DFT results

palladium monoantimonide (No. 225) by WC -> DOS near E$_F$ (about ±0.2 eV) 0.541 states/eV per atom, ⟨v$_F$⟩ 10.47 10⁵ m/s
Heusler VCo$_2$Al by WC -> DOS near E$_F$ (about ±0.2 eV) 0.520 states/eV per atom, ⟨v$_F$⟩ 2.399 10⁵ m/s, spin polarisation of the electronic states near the Fermi level 85.62 %, largest atomic spin magnetic moment 0.890 μB; vs expt.: ordered moment = 0.92 μB (for Co)